{"compound": "Lu5IrTl2", "space_group": "I4/mcm", "method": "r2SCAN", "volume [Å³/atom]": 25.3}
{"compound": "iseite (Mn2Mo3O8)", "method": "r2SCAN", "volume [Å³/atom]": 11.4, "experiment": "volume = 11.50 Å³/atom (diffraction)"}
{"compound": "phosphorus(V) chloride", "space_group": "I4/m", "method": "r2SCAN+D4", "volume [Å³/atom]": 25.1}
{"compound": "Cu2SnBr2F4", "space_group": "I4/mmm", "method": "r2SCAN+rVV10", "volume [Å³/atom]": 17.5}
{"compound": "RaNd2FeO5", "space_group": "I4/mcm", "method": "r2SCAN+U", "volume [Å³/atom]": 15.3}
{"compound": "NaGdCuI5", "space_group": "P-1", "method": "r2SCAN", "volume [Å³/atom]": 39.1}
{"compound": "Li3Ni2CoO6", "space_group": "C2", "method": "r2SCAN", "volume [Å³/atom]": 8.2}
{"compound": "CsNiZnP4", "space_group": "I-4m2", "method": "r2SCAN", "volume [Å³/atom]": 19.6}